Simulation summary

HfTa3V4 (P4/mmm) was studied in SG4, where its volume equals 15.9 Å³ per atom.
Within PET-OMat-S+D3(BJ) (machine-learned potential), wurtzstannite Cu2ZnSnS4 (at 12 GPa) is found to have a volume of 17.4 Å³ per atom. When Cu2ZnSnS4 (I-4) at ambient pressure is measured, the volume is 20.02 Å³/atom (293 K, diffraction).